Computed values

crystal, symmetry, case, experiment, theory, calculated bandgap energy [eV]
epsilon-Cu3Sn, Pmmn, "(100) surface, 4.3 Å film", "bulk Cu3Sn (phase not stated): band gap 0 eV (a metal, no gap)", LDA (VWN), 0.00
PtNi2Si3, P-4m2, -, -, DFT-r2SCAN, 0.00
sulvanite-type Cu3TaS4, -, -, "band gap 2.75 eV (powder, optical measurement)", GW (G0W0 from PBE), 2.74
ordered Ge0.25Si0.75, P21/m, -, -, DFT-HSE06, 0.91